Computed values

formula & space group & system & method & result & lab value \\
\hline
titanium telluride Ti7Te & Fm-3m & at 12 GPa & PBEsol & density of states within about 0.2 eV of the Fermi energy 1.205 states/eV per atom & - \\
C3H6N8 & P-1 & at 2 GPa & r²SCAN+D3(BJ) & atomic volume 8 A^3/atom & C3H6N8 (P-1) at ambient pressure: volume = 8.57 Å³/atom (150 K, diffraction) \\
2H-zinc sulfide & - & +1.2% shear strain between [1-100] and [11-20] & HSE06 & mean distance to the closest neighbouring atom 2.347 Å; shortest Zn nearest-neighbour distance 2.347 Å; maximum first-shell bond length around zinc 2.354 Å & - \\
RhBiSe & P213 & +3% biaxial strain in the (111) plane & PBEsol & energy relative to the unstrained structure 20.18 meV/atom; ⟨σ∥⟩ (tension positive) 5.041 GPa & - \\
PbCd2SeTe2 & P3m1 & at 2 GPa & rSCAN & computed minimum direct band gap 0.802 eV & - \\
carbon dioxide & P42/mnm & started as P42/mnm & rev-vdW-DF2 & energy per atom referenced to the R-3c structure -1.82 meV/atom & - \\
lithium & I4/mmm & - & r2SCAN & atomic volume 21 A^3/atom & Li (Im-3m): volume = 21.61 Å³/atom (293 K, diffraction) \\
Mo-Ir-Rh-Cu compound Mo4IrRhCu2 & P4/mmm & -1.5% biaxial strain in the (001) plane & HSE06 & computed Eg 0.0 eV & - \\